Simulation summary

Formula & Symmetry & Case & measured & Method & Remark & Result \\
\hline
ordered Al0.5Ga0.5PO4 & Cm & - & - & r2SCAN meta-GGA & - & formation energy from the elements -2.24 eV per atom \\
ordered In0.75Ga0.25Se0.75S0.25 & Cm & - & - & HSE06+D3(BJ) & - & calculated minimum direct energy gap 1.353 eV \\
YNiAl2 & P4/mmm & - & - & PET-OMAD-S (machine-learned potential) & doubtful: the cell and its end members may not have kept one structure & mixing energy relative to YAl and NiAl in the Pm-3m structure 244.6 meV atom⁻¹ \\
ordered ZnS0.5Se0.25Te0.25 & I-42m & - & - & DFT-LDA & without LO-TO splitting & ω_max(Γ) 308 1/cm \\
orthorhombic germanium monoselenide & - & +1% uniaxial strain along [010] & unstrained GeSe (gamma, hexagonal layered, P63mc): highest zone-centre phonon 269 cm⁻¹ (Raman spectroscopy) & DFT-LDA & without LO-TO splitting & ω_max(Γ) 216 1/cm \\
Cd7S4TeSe2 & Cm & - & - & HSE06 hybrid DFT & - & calculated energy gap 1.25 eV \\
Pd2Ag2Al & I4/mmm & - & - & r2SCAN meta-GGA & - & D(E) averaged from about 0.2 eV below to about 0.2 eV above EF 0.249 states/eV per atom \\
TiRuAgPt & Pmmm & - & - & HSE06 hybrid DFT & - & D(E) averaged from about 0.2 eV below to about 0.2 eV above EF 0.639 states/eV per atom; average electron speed at the Fermi level 3.741 10⁵ m/s \\
BeCdSn2As4 & I-42m & - & - & HSE06 hybrid DFT & - & calculated energy gap 0.63 eV \\
ordered GaSe0.75S0.25 & P6_3mc & +1.2% biaxial strain in the (0001) plane & - & r2SCAN+D3(BJ) & - & calculated minimum direct energy gap 1.290 eV \\
TiCrNiAl & F-43m & -1.2% uniaxial strain along [001] & - & MACE-MPA-0 (machine-learned potential) & - & strain energy per atom 0.973 meV atom⁻¹; longitudinal stress in uniaxial tension (+) or compression (−) -1.997 GPa \\
ordered AlAs0.4Sb0.6 & R-3m & -3% biaxial strain in the (11-20) plane, other dimensions held & - & r2SCAN meta-GGA & - & D(E) averaged from about 0.2 eV below to about 0.2 eV above EF 0.357 states/eV per atom; strain energy per atom 21.67 meV atom⁻¹; avg. in-plane stress (+ = tension) -5.867 GPa \\
CsMgAgS2 & Cmme & - & - & r2SCAN+D3(BJ) & - & static εr 8.3 \\
ordered Ti0.4Zr0.6S0.8Se1.2 & P3m1 & - & - & rVV10 & - & atomic volume 23.4 A^3/atom \\
CdSiF6 & Fm-3m & - & - & HSE06 hybrid DFT & - & formation energy from the elements -2.96 eV per atom \\
CsAlSi & P-6m2 & - & - & PET-MAD-S 1.6 (machine-learned potential) & - & wavenumber of the lowest-lying optical phonon at the Brillouin zone centre (negative if imaginary) 77.37 1/cm \\